DFT results

Q: What does rev-vdW-DF2 give for ReAg2Cl6 in R-3 (biaxially strained by -2.4% in the (0001) plane)?
A: The lattice parameter a is 6.353 Å, the cell length c is 17.16 Å, the crystallographic density D_x is 5.106 g/cc, the average nearest-neighbour interatomic distance is 2.405 Å, the shortest Re–neighbor distance in the first coordination shell is 2.366 Å and the maximum distance from Re to its first-shell neighbors is 2.366 Å.
Measurements on unstrained ReAg2Cl6 (R-3) find a = 6.573, c = 16.731 Å (293 K, diffraction).